Relaxed structures from a DFT study of Er on Ti's site in BaTiO3 (R3m)

They can include metastable forms and reference structures, such as a clean host or a free molecule. Learned potentials proposed many of the starting structures, and made any amorphous part.

A periodic cell (Ba12ErO36Ti11, charge -1), relaxed in r2SCAN with forces of up to 0.13 eV/Å left:
60
Lattice="-5.6797 6.5584 -4.6628 2.8399 8.198 4.6628 5.6797 6.5584 -4.6628" pbc="T T T"
O 1.544 12.224 -7.017
O -2.853 9.795 -6.919
O 2.853 9.789 -6.918
O 1.454 17.251 -6.929
Er 0.001 13.112 -5.789
O -2.825 6.535 -4.606
Ba -0.002 6.538 -4.645
O 2.822 6.535 -4.607
O -1.403 9.008 -4.559
O 1.412 9.003 -4.572
O 4.27 9.054 -4.607
Ba 2.873 11.463 -4.628
O 4.249 13.977 -4.57
O 2.85 16.405 -4.562
O 0.007 11.364 -4.494
O 1.514 14.002 -4.503
Ti 0.002 9.771 -3.519
Ti 5.679 9.803 -3.546
Ti 2.893 14.785 -3.533
O 4.141 5.665 -2.355
O 5.676 8.344 -2.352
Ba -0.001 3.289 -2.332
O -1.379 5.757 -2.251
O 1.381 5.761 -2.257
Ba -2.816 8.201 -2.328
Ba 2.816 8.213 -2.32
O 4.23 10.697 -2.267
Ba 0.004 13.107 -2.281
Ba 5.672 13.108 -2.318
Ba 2.834 18.02 -2.33
O 0.004 8.186 -2.23
O -1.454 10.654 -2.238
O 1.45 10.653 -2.233
O -2.846 13.1 -2.218
O 2.847 13.114 -2.237
O -1.409 15.593 -2.216
O 1.407 15.613 -2.235
O 4.281 15.603 -2.235
Ti 0.003 6.507 -1.209
Ti -2.844 11.473 -1.234
Ti 2.839 11.504 -1.206
Ti -0.003 16.392 -1.24
Ti 5.677 16.413 -1.215
Ba 2.81 4.898 0.017
Ba 0.005 9.849 0.004
Ba 5.671 9.876 0.013
O 1.405 2.503 0.061
O -0.001 4.96 0.06
O 1.427 7.404 0.101
O 2.828 9.82 0.104
O -1.386 12.298 0.053
O 1.427 12.294 0.058
O 4.25 12.28 0.068
O 7.064 12.287 0.053
O 4.162 7.432 0.168
Ti 2.782 8.223 1.131
Ti -0.031 13.132 1.101
Ti 5.706 13.135 1.097
O 1.393 9.024 2.439
Ba 2.837 8.197 4.66

A periodic cell (Ba12ErO36Ti11, charge +1), relaxed in r2SCAN with forces of up to 0.27 eV/Å left:
60
Lattice="-5.6797 6.5584 -4.6628 2.8399 8.198 4.6628 5.6797 6.5584 -4.6628" pbc="T T T"
O 1.593 12.088 -6.955
O -2.858 9.781 -6.95
Er 0.122 13.144 -5.961
Ti 2.744 8.27 -5.806
O 2.819 6.519 -4.604
Ba 0.003 6.557 -4.644
O 4.276 9.021 -4.61
O 1.432 9.077 -4.645
O -1.332 9.159 -4.598
Ba 2.881 11.473 -4.61
O 4.29 13.973 -4.599
Ba 0.018 16.413 -4.635
O 2.878 16.396 -4.562
O 1.406 18.83 -4.637
O -2.786 6.55 -4.523
O -1.399 13.79 -4.478
O 1.56 13.978 -4.531
O -0.834 12.399 -4.242
Ti 2.911 14.784 -3.561
Ti 5.64 9.774 -3.55
Ti -0.048 9.69 -3.278
O 4.182 5.647 -2.401
O 1.37 10.675 -2.396
Ba 2.818 17.995 -2.354
O -1.355 5.744 -2.252
O 1.381 5.745 -2.285
Ba -2.809 8.209 -2.337
O 0.023 8.186 -2.283
Ba 2.833 8.192 -2.297
O 5.659 8.361 -2.346
O -4.205 10.685 -2.269
O 4.231 10.678 -2.302
Ba 5.674 13.112 -2.299
O -1.399 10.594 -2.238
O -2.813 13.075 -2.236
O 2.887 13.093 -2.237
O -1.366 15.568 -2.215
O 1.435 15.613 -2.224
O 4.31 15.59 -2.248
Ba 0.112 13.196 -2.118
Ti -0.017 6.431 -1.163
Ti -2.868 11.487 -1.234
Ti 2.923 11.544 -1.176
Ti 0.001 16.404 -1.248
Ba 2.663 4.817 -0.043
O -0.054 4.944 0.036
O 4.245 12.236 0.022
Ba -2.826 14.746 -0.036
O 1.389 2.464 0.064
O 1.441 7.353 0.086
O 2.922 9.666 0.053
Ba 0.023 9.847 0.051
O 1.482 12.226 0.058
O -1.349 12.298 0.067
Ti 0.004 13.099 1.12
Ti 5.728 13.153 1.124
Ti 2.693 8.19 1.221
Ba 2.854 11.432 2.312
O 1.464 8.959 2.388
O 0.077 11.383 2.393

A periodic cell (Ba26ErO78Ti25, charge +1), relaxed in r2SCAN with forces of up to 0.17 eV/Å left:
130
Lattice="-2.8399 11.4772 -4.6628 -8.5196 -1.6396 -9.3255 -5.6797 6.5584 9.3255" pbc="T T T"
O -9.854 9.059 -11.706
O -9.941 4.123 -11.554
Er -11.411 9.829 -10.415
Ba -8.511 8.195 -9.295
O -8.557 3.299 -9.235
O -9.976 5.735 -9.215
O -11.383 8.099 -9.168
O -9.866 10.747 -9.178
O -7.109 10.689 -9.218
O -14.245 13.136 -9.2
O -12.908 10.723 -9.128
Ti -8.458 1.663 -8.447
Ti -11.354 6.496 -8.184
Ti -8.489 11.521 -8.196
O -7.026 2.496 -6.957
Ba -8.522 4.928 -6.955
Ba -5.712 9.827 -6.984
O -11.293 4.782 -6.891
O -5.688 4.912 -6.898
O -9.943 7.363 -6.88
O -7.145 7.37 -6.906
Ba -11.37 9.843 -6.923
O -8.527 9.805 -6.897
O -12.773 12.328 -6.858
O -9.952 12.324 -6.853
O -8.826 0.446 -6.844
O -9.6 1.742 -6.823
Ti -5.706 3.271 -5.923
Ti -8.512 8.215 -5.889
Ti -11.409 13.133 -5.843
Ti -11.564 3.344 -5.65
Ba -11.369 6.58 -4.651
Ba -5.705 6.554 -4.654
Ba -8.547 11.47 -4.652
O -5.667 1.646 -4.562
O -9.929 4.047 -4.602
O -7.139 4.109 -4.569
O -4.244 4.136 -4.558
O -8.545 6.504 -4.564
O -12.773 9.035 -4.572
O -9.992 9.028 -4.562
O -7.141 8.99 -4.597
O -4.312 9.01 -4.604
O -5.715 11.447 -4.616
Ba -14.22 11.49 -4.648
O -12.762 13.937 -4.564
O -15.599 13.952 -4.588
Ba -8.484 1.689 -4.459
O -11.371 11.451 -4.548
O -9.906 13.96 -4.537
Ti -8.521 4.928 -3.559
Ti -2.863 4.931 -3.58
Ti -11.371 9.84 -3.559
Ti -5.673 9.855 -3.582
Ti -14.252 14.797 -3.567
Ba -14.218 8.226 -2.401
O -4.408 10.613 -2.365
Ba -11.37 3.28 -2.272
Ba -5.705 3.296 -2.314
O -9.968 5.742 -2.273
Ba -8.53 8.197 -2.333
Ba -2.865 8.184 -2.328
Ba -11.383 13.124 -2.318
Ba -5.83 13.059 -2.319
O -4.237 0.846 -2.24
O -2.859 3.245 -2.241
O -8.528 3.264 -2.21
O -12.766 5.745 -2.249
O -7.099 5.736 -2.239
O -4.292 5.746 -2.212
O -5.708 8.142 -2.237
O -11.378 8.168 -2.24
O -12.833 10.672 -2.227
O -9.963 10.665 -2.23
O -7.192 10.655 -2.24
O -14.22 13.104 -2.233
O -8.552 13.088 -2.225
O -12.734 15.602 -2.23
Ti -11.355 6.536 -1.271
Ti -14.224 11.509 -1.257
Ti -2.901 1.683 -1.209
Ti -5.694 6.568 -1.238
Ti -8.564 11.461 -1.239
O -1.361 2.468 -0.024
O -11.324 4.896 0.044
Ba -8.527 4.925 0.008
Ba -2.887 4.925 0.016
Ba -5.731 9.812 0.02
Ba -11.345 9.855 -0.007
Ba -8.584 14.74 0.027
O -4.263 2.465 0.085
O -5.684 4.88 0.12
O -12.755 7.33 0.07
O -9.919 7.395 0.09
O -7.129 7.391 0.1
O -4.255 7.361 0.123
O -8.539 9.818 0.097
O -12.785 12.311 0.099
O -9.995 12.303 0.098
O -7.129 12.324 0.11
O -11.378 14.734 0.099
Ti -5.718 3.29 1.112
Ti -8.537 8.2 1.088
Ti -11.393 13.1 1.096
Ti -5.771 13.145 1.136
Ba -11.308 6.583 2.341
Ba -5.713 6.571 2.342
Ba -8.55 11.472 2.347
O -7.099 4.123 2.444
O -8.532 6.54 2.433
O -9.952 9.04 2.425
O -7.088 9.033 2.424
O -5.716 11.454 2.442
O -7.15 13.949 2.44
O -9.931 13.952 2.419
O -8.531 16.377 2.429
O -4.167 4.082 2.451
O -4.302 9.001 2.457
Ti -8.54 4.917 3.43
Ti -5.696 9.851 3.412
Ti -8.564 14.753 3.429
Ba -8.546 18.005 4.629
O -4.28 5.746 4.731
Ba -8.544 8.227 4.655
O -7.074 5.753 4.767
O -5.701 8.162 4.77
O -7.144 10.677 4.762
O -8.543 13.11 4.764
Ti -5.82 6.628 5.838
O -7.117 7.37 7.048

A periodic cell (Ba12ErO36Ti11, charge -1), relaxed in r2SCAN with forces of up to 0.17 eV/Å left:
60
Lattice="-5.6797 6.5584 -4.6628 2.8399 8.198 4.6628 5.6797 6.5584 -4.6628" pbc="T T T"
Ba 0.009 13.117 -9.289
O 1.517 12.241 -7.069
Ba 0.016 9.807 -6.93
Er 0.011 13.129 -5.779
Ti -2.829 8.199 -5.675
Ti 2.878 8.155 -5.738
O 2.823 6.58 -4.667
O -4.228 9.024 -4.668
O 4.208 9.025 -4.68
O 1.416 18.837 -4.665
Ba 0.015 6.565 -4.588
O -1.464 8.982 -4.639
O 1.406 9.005 -4.602
Ba -2.848 11.476 -4.589
Ba 2.869 11.479 -4.594
Ba 0.017 16.415 -4.586
O 2.846 16.451 -4.642
O -0.022 11.341 -4.536
O 1.543 14.017 -4.547
Ti -2.783 4.898 -3.375
Ti 2.818 4.882 -3.385
Ti 0.062 9.847 -3.407
Ti 5.688 9.91 -3.391
Ti 2.819 14.737 -3.344
O 4.165 5.68 -2.403
O 5.669 8.312 -2.421
O 7.071 10.669 -2.351
O -2.834 3.298 -2.344
O -1.431 5.71 -2.346
O 1.43 5.709 -2.333
Ba -2.803 8.219 -2.252
O -0.009 8.155 -2.284
Ba 2.83 8.209 -2.279
O -1.442 10.639 -2.283
O 1.4 10.625 -2.301
O 4.259 10.675 -2.333
O 2.853 13.146 -2.299
Ba 5.687 13.131 -2.256
O 1.449 15.586 -2.297
O 4.258 15.602 -2.307
Ba 0.013 3.279 -2.25
Ba 0.008 13.113 -2.244
Ti 0.016 6.613 -1.043
Ti -2.796 11.462 -1.033
Ti 2.853 11.464 -1.027
O -0.006 4.922 -0.003
O -1.375 7.359 0.023
O 1.378 7.366 0.011
O 2.815 9.89 0.013
O -1.437 12.288 -0.024
O 1.44 12.29 -0.017
O 4.229 12.274 -0.005
O 0.004 14.777 -0.021
O 4.139 7.458 0.11
Ba 0 9.834 0.071
Ti 2.889 8.185 1.299
O 5.672 11.472 2.32
O 2.816 6.602 2.35
O 1.389 9.04 2.374
O 4.217 9.023 2.356

A periodic cell (Ba26ErO78Ti25, charge -1), relaxed in r2SCAN:
130
Lattice="-2.8399 11.4772 -4.6628 -8.5196 -1.6396 -9.3255 -5.6797 6.5584 9.3255" pbc="T T T"
Ba -11.338 9.838 -13.802
O -9.789 8.945 -11.487
O -9.906 4.111 -11.373
Er -11.343 9.839 -10.278
O -8.498 3.299 -9.059
Ba -8.475 8.179 -9.116
O -9.945 5.734 -9.029
O -11.349 8.091 -8.957
O -12.867 10.717 -8.965
O -9.826 10.722 -8.967
O -7.077 10.684 -9.03
O -14.208 13.116 -9.03
Ti -8.496 1.611 -8.047
Ti -11.332 6.5 -8.004
Ti -8.455 11.515 -8.006
O -8.505 0.158 -6.824
Ba -8.497 4.918 -6.792
Ba -5.66 9.837 -6.791
O -9.964 2.506 -6.712
O -7.043 2.507 -6.715
O -11.357 4.9 -6.683
O -5.653 4.908 -6.701
O -12.803 7.386 -6.681
O -9.894 7.377 -6.684
O -7.1 7.387 -6.71
Ba -11.335 9.842 -6.749
O -8.487 9.816 -6.696
O -12.752 12.324 -6.695
O -9.935 12.328 -6.686
Ti -11.345 3.266 -5.701
Ti -5.661 3.281 -5.71
Ti -8.476 8.212 -5.695
Ti -11.37 13.134 -5.695
Ba -11.335 6.564 -4.457
Ba -5.667 6.561 -4.461
Ba -14.179 11.484 -4.451
Ba -8.506 11.48 -4.461
O -5.644 1.643 -4.372
Ba -8.499 1.673 -4.449
O -9.9 4.11 -4.366
O -7.103 4.112 -4.372
O -4.218 4.123 -4.373
O -8.499 6.525 -4.366
O -12.743 9.034 -4.37
O -9.954 9.034 -4.37
O -7.103 9.001 -4.391
O -4.275 9.01 -4.411
O -11.339 11.445 -4.371
O -5.685 11.456 -4.412
O -15.572 13.932 -4.411
O -12.735 13.931 -4.391
O -9.892 13.958 -4.363
Ti -8.502 4.925 -3.373
Ti -2.821 4.915 -3.378
Ti -11.341 9.839 -3.368
Ti -5.64 9.854 -3.382
Ti -14.209 14.762 -3.375
O -4.38 10.581 -2.161
Ba -11.343 3.29 -2.122
Ba -5.666 3.286 -2.125
O -2.83 3.261 -2.051
O -9.937 5.758 -2.051
Ba -14.175 8.203 -2.133
Ba -8.502 8.2 -2.138
Ba -2.817 8.174 -2.137
O -14.161 13.066 -2.051
Ba -11.352 13.12 -2.137
Ba -5.685 13.126 -2.144
O -4.217 0.848 -2.04
O -8.502 3.261 -2.045
O -7.064 5.739 -2.033
O -12.74 5.755 -2.04
O -4.265 5.75 -2.037
O -5.684 8.144 -2.048
O -11.331 8.174 -2.049
O -12.779 10.656 -2.044
O -9.918 10.675 -2.035
O -7.146 10.67 -2.05
O -8.508 13.098 -2.037
O -12.703 15.596 -2.048
Ti -8.51 11.482 -1.051
Ti -2.807 1.65 -1.042
Ti -11.341 6.556 -1.049
Ti -5.659 6.557 -1.048
Ti -14.178 11.446 -1.037
O -1.393 2.491 0.248
Ba -8.505 4.915 0.199
Ba -2.818 4.912 0.198
Ba -11.346 9.839 0.198
Ba -5.69 9.82 0.207
Ba -8.52 14.765 0.199
O -4.262 2.477 0.299
O -11.318 4.899 0.251
O -5.666 4.892 0.295
O -12.769 7.409 0.25
O -9.9 7.393 0.296
O -7.109 7.395 0.295
O -4.231 7.367 0.298
O -8.505 9.812 0.295
O -12.735 12.319 0.29
O -9.952 12.31 0.291
O -7.092 12.319 0.293
O -11.342 14.736 0.293
Ti -5.669 3.284 1.283
Ti -8.504 8.196 1.285
Ti -11.339 13.112 1.287
Ti -5.721 13.146 1.317
Ba -11.323 6.569 2.522
Ba -5.668 6.557 2.533
Ba -8.512 11.477 2.537
O -7.092 4.122 2.63
O -4.223 4.115 2.629
O -8.501 6.543 2.623
O -9.941 9.034 2.622
O -7.065 9.034 2.624
O -5.683 11.457 2.638
O -9.898 13.948 2.612
O -7.116 13.948 2.624
O -8.505 16.376 2.625
Ti -8.505 4.923 3.616
Ti -5.662 9.842 3.615
Ti -8.517 14.763 3.623
Ba -8.495 8.207 4.861
O -7.053 5.761 4.958
O -4.27 5.763 4.961
O -5.669 8.181 4.962
O -7.111 10.672 4.961
O -8.506 13.098 4.957
Ti -5.661 6.565 5.942
O -7.103 7.397 7.288

A periodic cell (Ba12ErO36Ti11, charge +1), relaxed in HSE06:
60
Lattice="-5.6797 6.5584 -4.6628 2.8399 8.198 4.6628 5.6797 6.5584 -4.6628" pbc="T T T"
O 1.52 12.339 -7.04
O -2.838 9.78 -6.865
O 2.833 9.802 -6.914
Er -0.049 13.149 -5.76
O 4.336 9.044 -4.685
O -2.787 6.529 -4.584
O 2.802 6.504 -4.616
O -4.227 8.976 -4.559
O 1.408 9.03 -4.571
Ba 2.825 11.486 -4.636
O 4.249 13.98 -4.568
O 2.874 16.389 -4.555
O -1.365 9.041 -4.532
O 0.016 11.399 -4.511
O 1.525 14.025 -4.499
Ba 0.05 16.469 -4.488
Ti 5.735 9.849 -3.797
Ti 0.001 9.798 -3.57
Ti 2.916 14.807 -3.585
Ti -2.955 5.014 -3.539
O 4.118 5.701 -2.389
Ba 2.702 8.155 -2.361
Ba 2.827 18.033 -2.35
Ba -2.766 8.248 -2.335
O -4.141 10.699 -2.302
Ba -0.022 13.136 -2.28
Ba 5.68 13.123 -2.316
O 1.327 5.747 -2.246
O -1.393 5.757 -2.228
O -0.025 8.175 -2.241
O 5.359 8.689 -2.184
O 4.62 9.952 -2.166
O 1.553 10.631 -2.216
O -1.404 10.694 -2.223
O 2.948 12.961 -2.237
O -2.852 13.109 -2.203
O -1.375 15.609 -2.19
O 1.43 15.596 -2.203
O 4.282 15.604 -2.242
Ti -0.033 6.547 -1.284
Ti -2.847 11.482 -1.306
Ti 0.012 16.375 -1.253
Ti 5.666 16.431 -1.292
Ti 2.668 11.576 -1.026
Ba 2.83 4.922 -0.021
Ba -0.027 9.857 -0.014
O 4.266 12.215 0.036
O 1.439 12.31 0.046
Ba 2.853 14.768 -0.022
O -0.028 4.936 0.092
O 1.419 7.406 0.097
O 2.802 9.835 0.129
O -1.36 12.345 0.088
O 7.058 12.296 0.063
O 4.132 7.439 0.209
Ti 2.739 8.233 1.081
Ti 5.73 13.153 1.055
Ba 2.852 11.489 2.285
O 1.366 9.022 2.422
Ba 2.809 8.17 4.579

A periodic cell (Ba12ErO36Ti11, charge -1), relaxed in HSE06 with forces of up to 0.11 eV/Å left:
60
Lattice="-5.6797 6.5584 -4.6628 2.8399 8.198 4.6628 5.6797 6.5584 -4.6628" pbc="T T T"
O 1.567 12.209 -7.013
O -2.853 9.774 -6.899
O 2.853 9.763 -6.896
O 1.468 17.261 -6.91
Er -0.002 13.11 -5.811
O -2.824 6.524 -4.589
O 2.824 6.522 -4.594
O 4.275 9.059 -4.596
Ba 2.88 11.459 -4.646
O -1.393 9.009 -4.535
O 1.402 9.003 -4.548
O 0.006 11.348 -4.472
O 1.524 14.008 -4.481
O 4.238 13.986 -4.545
O 2.852 16.395 -4.541
Ti 0.001 9.756 -3.555
Ti 5.674 9.789 -3.588
Ti 2.896 14.794 -3.569
O 4.115 5.651 -2.356
O 5.675 8.371 -2.357
Ba -2.815 8.204 -2.347
Ba 2.815 8.218 -2.339
Ba 0.007 13.108 -2.286
Ba 5.672 13.101 -2.336
Ba 2.834 18.02 -2.349
O -1.364 5.766 -2.228
O 1.363 5.772 -2.234
O 0.001 8.184 -2.213
O -1.462 10.66 -2.22
O 1.461 10.663 -2.209
O 4.214 10.712 -2.242
O -2.844 13.089 -2.199
O 2.845 13.102 -2.214
O -1.398 15.594 -2.196
O 1.399 15.618 -2.213
O 4.285 15.603 -2.22
Ti -2.843 11.475 -1.276
Ti -0.002 16.39 -1.278
Ti 5.677 16.403 -1.261
Ti 0 6.51 -1.244
Ti 2.839 11.511 -1.241
Ba 2.797 4.896 -0.004
Ba 0.01 9.858 -0.019
Ba 5.664 9.891 -0.008
Ba 2.839 14.73 0.003
O 1.395 2.512 0.076
O -0.005 4.956 0.077
O 1.436 7.412 0.123
O 2.826 9.806 0.127
O -1.376 12.303 0.068
O 1.421 12.301 0.085
O 4.258 12.285 0.091
O 7.058 12.292 0.068
O 4.155 7.436 0.188
Ti 2.779 8.226 1.097
Ti -0.041 13.139 1.065
Ti 5.719 13.142 1.058
Ba 2.843 11.49 2.307
O 1.39 9.023 2.456
Ba 2.84 8.198 4.641

A periodic cell (Ba12ErO36Ti11, net moment 1 μB), relaxed in HSE06 with forces of up to 0.13 eV/Å left:
60
Lattice="-5.6797 6.5584 -4.6628 2.8399 8.198 4.6628 5.6797 6.5584 -4.6628" pbc="T T T"
O 1.45 12.115 -7.158
O -2.85 9.764 -6.899
O 2.876 9.766 -6.877
O 1.446 17.26 -6.933
Er -0.005 13.099 -5.828
O -2.788 6.545 -4.575
O 2.828 6.508 -4.594
O 4.278 9.045 -4.596
Ba 2.882 11.46 -4.631
O 4.231 13.986 -4.551
O 1.398 18.844 -4.596
O -1.39 9.035 -4.514
O 1.402 9.005 -4.54
O 0.011 11.355 -4.465
O 1.53 13.984 -4.506
O 2.823 16.389 -4.542
Ti 5.672 9.778 -3.599
Ti 2.889 14.798 -3.579
Ti -2.688 5.047 -3.5
Ti 0.039 9.766 -3.545
O 5.678 8.368 -2.361
O 4.082 5.647 -2.347
O -1.434 5.762 -2.251
Ba -2.804 8.249 -2.333
Ba 2.827 8.217 -2.341
O 4.205 10.708 -2.25
Ba 0.016 13.122 -2.301
Ba 5.65 13.116 -2.342
Ba 2.826 17.984 -2.313
O 1.329 5.772 -2.237
O -0.013 8.175 -2.206
O 1.454 10.648 -2.209
O -2.875 13.1 -2.206
O 2.834 13.09 -2.213
O -1.397 15.58 -2.204
O 1.395 15.606 -2.211
O 4.288 15.607 -2.227
O -1.46 10.719 -2.127
Ti -2.932 11.488 -1.286
Ti 2.855 11.504 -1.253
Ti 0.004 16.39 -1.274
Ti 5.695 16.412 -1.271
Ti 0.059 6.544 -1.193
Ba 2.807 4.884 0
Ba 0.019 9.843 0.004
Ba 5.65 9.876 -0.001
Ba 2.882 14.753 -0.011
O 1.392 2.509 0.067
O -0.024 4.96 0.056
O 1.411 7.392 0.091
O 2.82 9.789 0.132
O -1.389 12.315 0.103
O 1.372 12.295 0.079
O 4.244 12.276 0.089
O 4.143 7.423 0.174
Ti 2.789 8.221 1.103
Ti 5.724 13.14 1.052
Ba 2.868 11.481 2.317
O 1.388 9.02 2.439
Ba 2.846 8.222 4.632

A periodic cell (Ba12ErO36Ti11, charge +1), relaxed in DD-RSH-CAM:
60
Lattice="-5.6797 6.5584 -4.6628 2.8399 8.198 4.6628 5.6797 6.5584 -4.6628" pbc="T T T"
O 1.527 12.329 -7.039
O -2.837 9.77 -6.867
O 2.83 9.793 -6.91
Er -0.048 13.139 -5.753
O 4.342 9.045 -4.694
O -2.792 6.528 -4.583
O 2.802 6.497 -4.617
O -4.226 8.983 -4.57
O 1.405 9.029 -4.563
Ba 2.828 11.486 -4.633
O 4.244 13.983 -4.563
O 2.872 16.386 -4.553
O -1.36 9.04 -4.528
O 0.017 11.39 -4.5
O 1.53 14.027 -4.491
Ba 0.046 16.47 -4.495
Ti 5.736 9.844 -3.809
Ti 0 9.794 -3.567
Ti 2.914 14.814 -3.586
Ti -2.955 5.017 -3.54
O 4.11 5.693 -2.394
Ba 2.706 8.157 -2.362
Ba 2.826 18.03 -2.355
Ba -2.766 8.249 -2.338
O -4.131 10.705 -2.302
Ba -0.024 13.139 -2.277
Ba 5.677 13.124 -2.321
O -1.391 5.765 -2.225
O 1.321 5.756 -2.241
O -0.024 8.175 -2.24
O 5.382 8.683 -2.209
O 4.644 9.932 -2.184
O 1.558 10.636 -2.2
O -1.41 10.695 -2.22
O 2.943 12.954 -2.22
O -2.85 13.106 -2.205
O -1.369 15.61 -2.19
O 1.426 15.601 -2.203
O 4.283 15.607 -2.244
Ti -0.035 6.55 -1.283
Ti -2.846 11.484 -1.309
Ti 0.01 16.375 -1.254
Ti 5.668 16.43 -1.295
Ti 2.657 11.584 -1.011
Ba 2.826 4.919 -0.024
Ba -0.03 9.858 -0.015
O 4.262 12.218 0.044
Ba 2.852 14.773 -0.023
O -0.025 4.93 0.087
O 1.42 7.412 0.098
O 2.799 9.838 0.133
O 1.432 12.316 0.057
O 7.05 12.299 0.06
O -1.357 12.351 0.09
O 4.122 7.448 0.204
Ti 2.736 8.235 1.078
Ti 5.732 13.154 1.053
Ba 2.852 11.491 2.287
O 1.362 9.021 2.419
Ba 2.811 8.166 4.573

A periodic cell (Ba12ErO36Ti11, charge -1), relaxed in DD-RSH-CAM with forces of up to 0.14 eV/Å left:
60
Lattice="-5.6797 6.5584 -4.6628 2.8399 8.198 4.6628 5.6797 6.5584 -4.6628" pbc="T T T"
O 1.574 12.205 -7.021
O -2.853 9.766 -6.895
O 2.851 9.754 -6.893
O 1.474 17.263 -6.907
Er -0.002 13.111 -5.812
O -2.825 6.519 -4.589
O 2.824 6.516 -4.595
O 4.279 9.061 -4.596
Ba 2.885 11.456 -4.648
O -1.388 9.01 -4.532
O 1.398 9.003 -4.545
O 0.006 11.339 -4.471
O 1.531 14.011 -4.478
O 4.235 13.989 -4.541
O 2.854 16.392 -4.538
Ti 0.001 9.757 -3.558
Ti 5.674 9.79 -3.593
Ti 2.897 14.795 -3.569
O 4.108 5.648 -2.364
Ba -2.811 8.207 -2.351
O 5.674 8.379 -2.366
Ba 2.834 18.015 -2.354
Ba 2.812 8.222 -2.344
Ba 0.007 13.108 -2.287
Ba 5.673 13.098 -2.338
O -1.359 5.772 -2.223
O 1.358 5.776 -2.229
O 0.002 8.181 -2.212
O -1.466 10.662 -2.216
O 1.465 10.666 -2.204
O 4.209 10.715 -2.237
O -2.844 13.084 -2.196
O 2.845 13.098 -2.21
O -1.393 15.596 -2.193
O 1.395 15.62 -2.209
O 4.289 15.603 -2.219
Ti -2.842 11.476 -1.278
Ti -0.002 16.389 -1.279
Ti 5.678 16.4 -1.263
Ti 0 6.514 -1.246
Ti 2.839 11.512 -1.242
Ba 2.793 4.893 -0.005
Ba 0.01 9.859 -0.021
Ba 5.665 9.895 -0.01
Ba 2.839 14.73 0.003
O 1.392 2.514 0.077
O -0.005 4.953 0.077
O 1.439 7.415 0.126
O 2.824 9.802 0.132
O -1.372 12.307 0.068
O 1.418 12.303 0.087
O 4.26 12.287 0.093
O 7.054 12.294 0.069
O 4.148 7.44 0.19
Ti 2.778 8.226 1.097
Ti -0.041 13.139 1.062
Ti 5.72 13.142 1.055
Ba 2.843 11.492 2.306
O 1.386 9.023 2.456
Ba 2.84 8.198 4.632

A periodic cell (Ba12ErO36Ti11, net moment 1 μB), relaxed in DD-RSH-CAM with forces of up to 0.10 eV/Å left:
60
Lattice="-5.6797 6.5584 -4.6628 2.8399 8.198 4.6628 5.6797 6.5584 -4.6628" pbc="T T T"
O 1.481 12.126 -7.144
O -2.847 9.751 -6.899
O 2.871 9.759 -6.873
O 1.436 17.261 -6.942
Er 0 13.098 -5.822
O -2.79 6.545 -4.568
O 2.83 6.496 -4.598
O 4.28 9.045 -4.603
Ba 2.885 11.462 -4.626
O 4.224 13.991 -4.55
O 1.399 18.843 -4.601
O -1.379 9.031 -4.514
O 1.401 9.001 -4.538
O 0.013 11.345 -4.461
O 1.528 13.993 -4.493
O 2.82 16.387 -4.543
Ti 5.672 9.777 -3.601
Ti 2.885 14.805 -3.58
Ti -2.681 5.068 -3.475
Ti 0.042 9.764 -3.542
O 4.085 5.638 -2.359
O 5.675 8.374 -2.373
O -1.422 5.764 -2.257
Ba 2.827 8.221 -2.346
Ba -2.797 8.258 -2.336
Ba 0.02 13.122 -2.298
Ba 5.641 13.115 -2.348
Ba 2.825 17.98 -2.311
O 1.33 5.777 -2.229
O -0.01 8.171 -2.201
O 1.456 10.652 -2.202
O 4.192 10.712 -2.244
O -2.884 13.093 -2.211
O 2.832 13.087 -2.205
O -1.391 15.578 -2.199
O 1.394 15.61 -2.206
O 4.287 15.608 -2.229
O -1.478 10.721 -2.132
Ti -2.942 11.484 -1.3
Ti 0.005 16.385 -1.272
Ti 5.697 16.41 -1.276
Ti 0.066 6.544 -1.189
Ti 2.85 11.511 -1.245
Ba 2.812 4.879 -0.013
Ba 0.019 9.846 0
Ba 5.644 9.877 -0.002
Ba 2.887 14.755 -0.011
O 1.385 2.513 0.065
O -0.026 4.957 0.052
O 1.405 7.394 0.089
O 2.816 9.783 0.137
O -1.386 12.307 0.086
O 1.363 12.304 0.087
O 4.253 12.278 0.091
O 4.134 7.424 0.177
Ti 2.786 8.217 1.1
Ti 5.735 13.14 1.05
Ba 2.87 11.479 2.313
O 1.385 9.016 2.436
Ba 2.843 8.228 4.622

A periodic cell (Ba12ErO36Ti11, charge +1), relaxed in r2SCAN with forces of up to 0.48 eV/Å left:
60
Lattice="-5.6797 6.5584 -4.6628 2.8399 8.198 4.6628 5.6797 6.5584 -4.6628" pbc="T T T"
Ba -0.003 9.839 -6.994
O 1.498 12.347 -7.036
O -2.833 9.802 -6.886
O 2.834 9.822 -6.93
Er -0.045 13.15 -5.753
Ba 0.014 6.568 -4.665
O 4.328 9.044 -4.682
O -2.794 6.539 -4.603
O 2.808 6.52 -4.62
O -4.219 8.978 -4.579
O -1.377 9.034 -4.557
O 1.422 9.023 -4.594
Ba 2.828 11.483 -4.634
O 4.261 13.966 -4.594
O 2.87 16.395 -4.574
O 0.013 11.41 -4.534
O 1.516 14.02 -4.526
Ba 0.048 16.458 -4.481
Ti 5.755 9.867 -3.775
Ti -2.942 4.999 -3.513
Ti -0.003 9.816 -3.53
Ti 2.904 14.789 -3.547
O 4.146 5.713 -2.386
O 1.344 5.732 -2.266
Ba 2.698 8.145 -2.336
Ba -2.783 8.239 -2.321
O -0.028 8.186 -2.26
O -4.162 10.691 -2.32
O 2.933 12.986 -2.26
Ba -0.016 13.131 -2.29
Ba 5.678 13.117 -2.296
O 4.281 15.595 -2.261
O -1.405 5.754 -2.249
O 5.363 8.667 -2.185
O 4.612 9.95 -2.161
O 1.53 10.631 -2.243
O -1.4 10.684 -2.243
O -2.849 13.119 -2.217
O -1.385 15.608 -2.209
O 1.445 15.586 -2.224
Ti -0.033 6.559 -1.25
Ti -2.857 11.481 -1.262
Ti 0.023 16.372 -1.225
Ti 5.656 16.433 -1.24
Ti 2.688 11.565 -1.017
Ba 2.842 4.933 -0.004
Ba -0.024 9.851 0.01
O 4.259 12.217 0.014
O 1.431 12.315 0.043
O -0.028 4.95 0.078
O 1.409 7.394 0.082
O 2.8 9.849 0.109
O -1.373 12.335 0.068
O 7.071 12.289 0.055
O 4.145 7.439 0.186
Ti 2.752 8.228 1.115
Ti 5.726 13.147 1.1
Ba 2.845 11.488 2.308
O 1.375 9.02 2.411
Ba 2.81 8.172 4.605
